Calculated properties

We ran HSE06 on UPt$_4$B (P6/mmm) (+1% (11$\bar{2}$0) biaxial strain) (remark: doubtful: the cells may be in different spin or electronic states, so their differences needn't come from the stated change) and found that its magnetic moment is 0.35 μB/atom.
We ran rVV10 on C$_4$H$_4$I$_2$HgN$_2$ (C2/c) (constrained to the C$_4$H$_4$Br$_2$HgN$_2$ lattice) and found that its hole effective mass m$_h$* harmonically averaged over directions is 0.435 mₑ.
When Ba$_2$SrIn$_3$Ge$_3$H$_3$ (R3) is calculated with LDA, the calculated minimum direct band gap is 0.310 eV.
When HgVS$_2$ (Pmc2$_1$) (in the ferromagnetic phase) is calculated with r2SCAN+D3(BJ), the magnetic moment is 0.19 μB/atom.
When InAl$_5$As$_3$P$_3$ (P3m1) is calculated with r2SCAN, the hole effective mass m$_h$* harmonically averaged over directions is 0.320 mₑ, the isotropic shear modulus μ (Hill approximation) is 44.59 GPa, the Hill-averaged Young's modulus is 112.7 GPa, the elastic constant C$_{11}$ is 146.9 GPa and the elastic constant C$_{12}$ is 49.27 GPa.
When B$_6$PN$_3$Sb$_2$ (P3m1) is calculated with PET-OMat-S (machine-learned potential), the isotropic shear modulus μ (Hill approximation) is 46.22 GPa, the Hill-averaged Young's modulus is 123.5 GPa, the elastic constant C$_{11}$ is 196.4 GPa, the elastic constant C$_{12}$ is 121.1 GPa, the elastic constant C$_{13}$ is 65.77 GPa and the elastic constant C$_{33}$ is 236.2 GPa.
When CaMoO4 (I41/a) at ambient pressure is measured, the volume is 12.99 Å³/atom (298 K, diffraction). We ran PET-OMat-S (machine-learned potential) on powellite (calcium molybdenum oxide) (external pressure of 8 GPa) and found that its mean atomic volume is 12.3 Å^3/atom.
We ran LDA on Ru$_7$Pt (P4/mmm) (remark: doubtful: it includes the strain energy of another functional's geometry) and found that its formation enthalpy is 0.09 eV atom⁻¹.